Crystal & Space group & Theory & Remark & Elastic constant C33 [GPa] & Elastic constant C44 [GPa] & Elastic constant C66 [GPa] & experimental value \\
\hline
chalcopyrite ZnSnP2 & I-42d & MS2 & - & 111 & 53.9 & 53.6 & - \\
Re₂C & P6₃/mmc & r²SCAN & - & 995 & 266 & 267 & - \\
Ti₃SiC₂ MAX phase & - & vdW-DF-cx & - & 366 & 161 & 143 & - \\
Ni₂SiO₄ spinel & - & BEEF-vdW & - & 306 & 84.4 & 84.4 & C44 106 GPa (single crystal, 293 K, Brillouin spectroscopy) \\
ferroelectric NaNO₂ & - & revTPSS & - & 57.0 & 12.4 & 10.1 & - \\
chalcopyrite CuInTe₂ & - & LAK & - & 63.6 & 28.8 & 28.8 & - \\
Fe₂As & P4/nmm & r²SCAN+rVV10 & - & 208 & 19.2 & 54.7 & - \\
Cu3SbSe4 & I-42m & rVV10 & - & 73.1 & 25.0 & 22.8 & - \\
CdSb & Pbca & PBE+D3 & - & 71.5 & 11.5 & 19.8 & - \\
inyoite (CaB₃O₃(OH)₅·4H₂O) & - & RPBE & it relaxed far from the starting structure & 29.0 & 8.0 & 10.1 & - \\
reedmergnerite (NaSi₃BO₈) & - & revPBE & - & 99.4 & 54.3 & 33.1 & - \\
triclinic CuWO₄ & - & PBE & - & 153 & 65.0 & 61.9 & - \\
dolomite CaMg(CO3)2 & R-3 & PBE0 & - & 114 & 40.7 & 68.3 & C33 115 GPa (Brillouin scattering), C44 39.8 GPa (dolomite) \\
Rb₂CuCl₄ & Cmce & optB86b-vdW & - & 29.4 & 14.4 & 4.0 & - \\
C15 HfV₂ & - & r²SCAN & - & 195 & 29.1 & 54.2 & C44 17 GPa (200 K, sound velocity) \\
chalcopyrite CuAlS2 & I-42d & vdW-DF2 & - & 96.6 & 45.6 & 44.3 & - \\
Au & Fm-3m & revPBE+D3 & - & 193 & 43.2 & 43.2 & C44 42 GPa (fcc, 298 K) \\
Mn3Sn & P63/mmc & vdW-DF2 & - & 162 & 25.0 & 46.4 & C33 165.3 GPa (hexagonal kagome, antiferromagnetic, single crystal, 300 K, resonant ultrasound spectroscopy), C44 52 GPa (hexagonal kagome, antiferromagnetic, single crystal, 300 K, resonant ultrasound spectroscopy), C66 50.8 GPa (hexagonal kagome, antiferromagnetic, single crystal, 300 K, resonant ultrasound spectroscopy) \\
fcc Pd & - & LDA & - & 274 & 78.3 & 78.3 & C44 71.7 GPa (single crystal) \\
NaCl-type NaBr & - & r²SCANh & - & 46.7 & 10.9 & 10.9 & C44 10.17 GPa (single crystal, 240 K) \\
Cs₂AgBiBr₆ double perovskite & - & optB86b-vdW & - & 45.9 & 7.7 & 7.7 & C44 10.1 GPa (single crystal, 293 K, Brillouin light scattering) \\
perovskite CaSnO₃ & - & SCAN & - & 262 & 80.9 & 101 & - \\
rocksalt YSb & Fm3̄m & BEEF-vdW & - & 142 & 23.7 & 23.7 & - \\
CaB₆ & Pm3̄m & r²SCAN & - & 454 & 46.1 & 46.1 & - \\